Q: What does PBE give for manganese indium antimonide (Mn2InSb) (P-6m2) (remark: doubtful: it includes the strain energy of another functional's geometry)?
A: The enthalpy of formation is 0.07 eV/atom.

Q: What does PBEsol give for Fe2Co3Pt3 (P4mm)?
A: The atomic volume is 12.5 Å^3/atom.

Task: estimate the PBE result for tantalum niobium phosphide (Ta2NbP3) (P-6).
Answer: atomic volume 18.1 Å^3/atom

Task: estimate the WC result for calcium copper selenide (CaCuSe2) (P4/mmm).
Answer: bulk modulus 59 GPa

Task: estimate the r2SCAN result for SnSiGe2 (Pm) (under biaxial strain of -1.5% in the (100) plane).
Answer: lattice constant a 7.210 Å, unit-cell edge length b 4.060 Å, c lattice constant 9.960 Å, ρ 4.991 g/cm^3, mean distance to the closest neighbouring atom 2.440 Å and distance from tin to the closest atom in its first coordination shell 2.559 Å

Q: What does mBJ give for cubic strontium nickel tungstate (Fm-3m) (remark: doubtful)?
A: The electron band mass is 3.32 m₀.

Q: What does PBE give for hexagonal close-packed iridium (under biaxial strain of -2% in the (0001) plane)?
A: The density of states within about 0.2 eV of the Fermi energy is 1.193 states/eV per atom, the Fermi velocity averaged over the Fermi surface is 5.578 10⁵ m/s and the average in-plane stress (σ_xx + σ_yy)/2 (tensile > 0) is -13.27 GPa.

Q: What does PBE give for GaB5N5P (P3m1) (under biaxial strain of -1.2% in the (0001) plane)?
A: The ε_zz (z normal to the (0001) plane) is 0.293 %.

In the lab, GaTe0.5Se0.5 (alloy, monoclinic, C2/m) shows a band gap of 1.8 eV (nanostructure, photoluminescence).
Q: What does HSE06@PBE give for Ga2TeSe (P3m1)?
A: The computed energy band gap is 0.92 eV.

Q: What does HSE06@PBE give for Zn3S2Se (P3m1) (under biaxial strain of +1.5% in the (0001) plane)?
A: The computed E_g (direct) is 2.472 eV.

Q: What does RPBE give for alpha-cristobalite germanium oxide (P41212)?
A: The second-order elastic constant C44 is 39.12 GPa.

Task: estimate the PBE result for the Fe-Co-Pd compound Fe4Co3Pd (P4/mmm) (in the Fe4Co3Ni lattice).
Answer: net magnetization 2.10 Bohr magnetons per atom

Task: estimate the AM05 result for the Fe-Pt-Ni compound FePtNi2 (P-6m2).
Answer: density of states within about 0.2 eV of the Fermi energy 1.078 states/eV per atom, Fermi velocity averaged over the Fermi surface 2.919 10⁵ m/s, spin polarization around the Fermi energy -63.77 % and maximum site-projected spin moment 2.660 Bohr magnetons

Measurements on unstrained Al2Se3 (Cc) find a volume of 24.63 Å³/atom (diffraction).
Q: What does SevenNet-0 (machine-learned potential) give for aluminium selenide (R3) (under biaxial strain of +1.5% in the (0001) plane)?
A: The atomic volume is 26.1 Å^3/atom.

In experiments on La (Fm-3m), the C11 is 34.5 GPa (fcc, single crystal, 298 K, metastable fcc phase) and the C12 is 20.4 GPa (fcc, single crystal, 298 K, metastable fcc phase). In experiments on La (dhcp, P63/mmc), the Young's modulus is 38 GPa. In experiments on La (α, hexagonal, P63/mmc), the shear modulus is 15 GPa.
Q: What does r2SCAN give for fcc lanthanum?
A: The density of states within about 0.2 eV of the Fermi energy is 1.841 states/eV per atom, the Fermi velocity averaged over the Fermi surface is 4.265 10⁵ m/s, the shear modulus (VRH average) is 10.27 GPa, the isotropic Young's modulus in the Voigt–Reuss–Hill (VRH) scheme is 26.66 GPa, the second-order elastic constant C11 is 30.59 GPa and the second-order elastic constant C12 is 17.70 GPa.

Task: estimate the PET-MAD-S 1.6 (machine-learned potential) result for SiSn (F-43m).
Answer: atomic volume 27.4 Å^3/atom

Q: What does MACE-MPA-0 (machine-learned potential) give for B2 RuAl (Pm-3m) (-1% biaxial strain in the (001) plane)?
A: The energy difference ΔE with respect to the unstrained lattice is 3.483 meV atom⁻¹ and the average in-plane stress (σ_xx + σ_yy)/2 (tensile > 0) is -4.126 GPa.

Q: What does PBE give for titanium vanadium silicide (TiV4Si3) (I4/mcm)?
A: The lattice constant a is 9.540 Å, the c lattice constant is 4.719 Å, the ρ is 5.195 g/cm^3, the mean distance to the closest neighbouring atom is 2.467 Å, the distance from titanium to the closest atom in its first coordination shell is 2.360 Å and the longest Ti–neighbour distance in the first coordination sphere is 2.582 Å.

Task: estimate the MACE-MPA-0 (machine-learned potential) result for lead tin niobium oxide (PbSnNb2O6) (P4/mmm) (under biaxial strain of +2.4% in the (100) plane).
Answer: atomic volume 14.3 Å^3/atom

Task: estimate the LDA result for MoSeTe (P-6m2) (remark: doubtful: so small a gap may close between the k-points).
Answer: computed energy band gap 0.07 eV

Task: estimate the PBE result for the Pt-Cu compound PtCu2 (P-3m1).
Answer: lattice constant a 2.705 Å, c lattice constant 6.366 Å, ρ 13.26 g/cm^3 and mean distance to the closest neighbouring atom 2.585 Å

Task: estimate the PBEsol result for an ultrathin sheet of molybdenum rhenium sulfide (MoReS4).
Answer: enthalpy of formation -0.67 eV/atom

Task: estimate the PBE result for Cs2HF (R-3m) (+2.4% strain along [0001], no Poisson relaxation).
Answer: energy difference ΔE with respect to the unstrained lattice 1.019 meV atom⁻¹ and stress along the uniaxial loading direction (positive for tension) 0.551 GPa

Task: estimate the PBE result for molybdenum gallium telluride (Mo4GaTe8) (F-43m) (under biaxial strain of -1% in the (001) plane) (remark: doubtful: the average over energy may be far from the value at the Fermi level itself, and can even change the other way).
Answer: density of states within about 0.4 eV of the Fermi energy 0.388 states/eV per atom and spin polarization around the Fermi energy -23.87 %

Task: estimate the SevenNet-l3i5 (machine-learned potential) result for tin lead silicide (Sn2PbSi) (R3m) (remark: without LO-TO splitting).
Answer: maximum zone-center phonon frequency (no LO-TO splitting) 296 1/cm

Q: What does PBE give for chromium zirconium silicide (Cr4Zr4Si7) (I4/mmm)?
A: The maximum site-projected spin moment is 0.000 Bohr magnetons.

Task: estimate the PET-MAD-S 1.6 (machine-learned potential) result for gallium aluminum phosphide (Ga2AlP3) (I-4m2) (under biaxial strain of +1% in the (110) plane).
Answer: atomic volume 20.6 Å^3/atom

Q: What does PBE+U give for lithium magnesium cadmium oxide (LiMg2Cd3O8) (R3m)?
A: The computed energy band gap is 0.00 eV.

Q: What does PBE0@PBE give for TaSbO5 (I4mm)?
A: The computed E_g (direct) is 4.583 eV.

Q: What does PBEsol give for gold cadmium silicide (AuCdSi) (Fmmm)?
A: The density of states within about 0.2 eV of the Fermi energy is 0.378 states/eV per atom.

Task: estimate the PBEsol result for lithium zinc nitride (F-43m) (under biaxial strain of +1.6% in the (110) plane) (remark: without LO-TO splitting).
Answer: maximum zone-center phonon frequency (no LO-TO splitting) 483 1/cm

Task: estimate the r2SCAN result for vanadium monocarbide (Fm-3m) (in the TiC lattice).
Answer: density of states within about 0.2 eV of the Fermi energy 0.666 states/eV per atom and Fermi velocity averaged over the Fermi surface 4.170 10⁵ m/s